Calculated properties

formula & space group & case & method & remark & result & experiment \\
\hline
davemaoite (CaSiO3) & No. 221 & - & DFT (PBE) & - & bulk elastic modulus 215 GPa & bulk modulus 246 GPa (perovskite, 298 K, extrapolated to zero pressure (unquenchable phase), K0' fixed at 4, XRD compression) \\
rhombohedral BaGeF6 & No. 166 & biaxially strained by +2.4% in the (0001) plane, cell otherwise fixed & MACE-MPA-0 (machine-learned potential) & - & lowest zone-centre optic mode frequency (negative when imaginary) 48.38 cm-1 & - \\
wurtzite InP & P63mc & - & r2SCAN meta-GGA & - & Debye temperature Θ_D from the average sound velocity 304.2 K & InP (zincblende, F-43m): Debye temperature 321 K (0 K) \\
infinite-layer CoCaO2 & No. 123 & - & PW91 & - & magnetization M 0.5 μ_B/atom & - \\
glaserite-type K3NaSe2O8 & P-3m1 & - & SCAN & - & electron band mass 0.56 m0 & - \\
orthorhombic ZrO2 & No. 29 & +3% [010] uniaxial strain, lateral dimensions fixed & revTPSS & - & calculated E_gap 3.8 eV & unstrained ZrO2 (P21/c): band gap 5.5 eV \\
monoclinic Al7Ni5Co2 & No. 10 & (010) plane strained biaxially by +2.4% & DFT (PBE) & - & density of states within about 0.4 eV of the Fermi energy 0.485 states/eV per atom & - \\
Hf2SnO6 & P-3m1 & - & DFT (PBE) & doubtful: it includes the strain energy of another functional's geometry & enthalpy of formation -2.7 eV/atom & - \\
cubic ordered BaZr0.5Ti0.5O3 & No. 225 & [001] axis strained uniaxially by -3.6% & DFT (PBEsol) & - & strain energy per atom 17.18 meV per atom; uniaxial tensile stress (negative in compression) -11.71 GPa & - \\
GaN & - & [1-100] axis strained uniaxially by -1% & DFT (PBE) & - & calculated minimum direct band gap 1.692 eV & unstrained GaN (P63mc): band gap 3.5 eV (bulk) \\
trigonal ordered CdSe0.5Te0.5 & No. 156 & - & DFT-LDA & doubtful: the gap is so narrow that the bands may be crossed or inverted & calculated E_gap 0.0 eV & - \\
tetragonal SnTi2Sr3O9 & No. 123 & - & DFT (PBE) & - & electron band mass 0.65 m0 & - \\
monoclinic CrKO2 & No. 12 & - & RPBE & - & largest atomic spin magnetic moment 2.665 Bohr magnetons & - \\
rhombohedral ordered Hg0.5Zn0.5Se0.5Te0.5 & No. 160 & - & DFT (PBE) & - & enthalpy of formation -0.3 eV/atom & - \\
cubic GaCu3N & No. 221 & - & DFT (PBE) & - & cell volume per atom 13 A^3/atom & - \\
monoclinic NaOH & No. 11 & [010] axis strained uniaxially by -1.5% & GW (G0W0@PBE) & - & calculated E_gap 5.8 eV & - \\
rhombohedral Cd2AsBr & No. 160 & - & PBE0 & - & calculated E_gap 0.3 eV & - \\
rhombohedral ZrSi4C3Ge2 & No. 160 & - & r2SCAN meta-GGA & - & density of states within about 0.2 eV of the Fermi energy 0.243 states/eV per atom & - \\
K2PtBr4 & P4/mmm & +2.4% biaxial strain in the (001) plane & DFT (PBEsol) & - & cell volume per atom 34 A^3/atom & - \\
rhombohedral ordered ScIn0.5Al0.5O3 & No. 146 & - & r2SCAN meta-GGA & - & cell volume per atom 11 A^3/atom & - \\
ScInN2 & R-3m & +1% biaxial strain in the (0001) plane & PET-OMAD-S (machine-learned potential) & - & cell volume per atom 12 A^3/atom & - \\
rhombohedral PdFeSi4 & No. 166 & (0001) plane strained biaxially by -2.25% & DFT (PBEsol) & - & cell volume per atom 14 A^3/atom & - \\
hexagonal ordered W0.5Mo0.5S2 & No. 187 & (0001) plane strained biaxially by +1.5% & PBE0@PBE & - & calculated E_gap 1.9 eV & unstrained W0.5Mo0.5S2 (alloy, P63/mmc): band gap 1.4 eV (photoluminescence at ambient conditions) \\
TaIrTe4 & - & sheet, -0.5% biaxial strain in its plane & PET-OMat-S+D3(BJ) (machine-learned potential) & - & strain energy per atom 0.505 meV per atom; average in-plane stress (tensile positive) -0.422 N/m & - \\
zinc-blende FeN & No. 216 & - & PET-MAD-S 1.6 (machine-learned potential) & - & cell volume per atom 9 A^3/atom & volume 9.99 Å³/atom (diffraction) \\
orthorhombic PdPt2Ge2 & No. 38 & under 2.5 GPa & r2SCAN meta-GGA & - & cell volume per atom 16 A^3/atom & - \\
monoclinic Sn4Ge2Se3Te3 & No. 10 & - & PET-MAD-S 1.6 (machine-learned potential) & - & enthalpy of formation -0.2 eV/atom & - \\
tetragonal HgSeWO6 & No. 113 & - & rev-vdW-DF2 & - & calculated minimum direct band gap 2.303 eV & - \\
Cu & Im-3m & - & rSCAN & - & density of states within about 0.2 eV of the Fermi energy 0.300 states/eV per atom; average band velocity magnitude at E_F 11.31 10⁵ m/s & - \\
Ti2Pd3 & Cmcm & +3.6% shear strain between [010] and [001] & r2SCAN meta-GGA & - & density of states within about 0.2 eV of the Fermi energy 0.675 states/eV per atom & - \\
orthorhombic Ti3Ca2BaO9 & No. 65 & - & PET-OMat-S (machine-learned potential) & - & cell volume per atom 12 A^3/atom & - \\
NiAs-type MoN & No. 194 & (11-20) plane strained biaxially by +0.8% & DFT (PBE) & - & calculated E_gap 0.0 eV & unstrained MoN (hexagonal, ordered, P63mc): band gap 0 eV (a metal, no gap) \\